Computed values

Formula & Symmetry & System & Theory & Remark & Result & experiment \\
\hline
hexagonal PtLaAs & P6$_{3}$/mmc & - & mBEEF & doubtful & DOS near E$_{F}$ (about ±0.2 eV) 0.303 states/eV per atom & - \\
trigonal Na$_{3}$BrF$_{2}$ & P$\bar{3}$m1 & - & GGA-PBEsol & - & lowest zone-center optical phonon frequency (negative if imaginary) 83.43 cm-1 & - \\
HfCuSi2 & P4/nmm & - & GGA-PBEsol & - & DOS near E$_{F}$ (about ±0.2 eV) 0.405 states/eV per atom & - \\
cubic RhVSb & F$\bar{4}$3m & P = 2.5 GPa & LDA (VWN) & - & calculated band gap 0.00 eV & - \\
tetragonal Cr$_{5}$Ta$_{3}$ & P4/mmm & - & PET-OMat-S (machine-learned potential) & - & G$_{VRH}$ 76.11 GPa; Hill Young's modulus E$_{H}$ 204.4 GPa; c$_{11}$ 358.7 GPa; c$_{12}$ 145.5 GPa; c$_{13}$ 148.2 GPa; c$_{33}$ 353.2 GPa & - \\
orthorhombic SnCa$_{2}$O$_{4}$ & Pbam & P = 9 GPa & GGA-PBEsol & - & volume per atom 12.1 A^3/atom & SnCa2O4 (Pbam) at ambient pressure: volume 13.02 Å³/atom (diffraction) \\
WMo2Cr & F-43m & - & LDA & - & volume per atom 14.1 A^3/atom & - \\
Mg3ZnO4 & Pmmm & -1% uniaxial strain along [010] & GGA-PBEsol & - & elastic strain energy 0.784 meV/atom; σ$_{uniaxial}$ (tensile > 0) -2.379 GPa & - \\
TiPtS2Se2 & C2/m & - & rVV10 & - & G$_{VRH}$ 20.00 GPa; Hill Young's modulus E$_{H}$ 51.07 GPa; VRH Poisson's ratio 0.277 & - \\
cubic AuNa$_{3}$O & Pm$\bar{3}$m & - & SevenNet-0 (machine-learned potential) & - & lowest zone-center optical phonon frequency (negative if imaginary) 87.08 cm-1 & - \\
rhombohedral Ga$_{5}$In$_{2}$P$_{3}$As$_{4}$ & R3m & - & PET-OMAD-S (machine-learned potential) & - & lowest zone-center optical phonon frequency (negative if imaginary) 29.62 cm-1 & - \\
hexagonal LiO & P$\bar{6}$m2 & - & GGA-PBEsol & - & volume per atom 8.2 A^3/atom & LiO (P63/mmc): volume 8.37 Å³/atom (diffraction) \\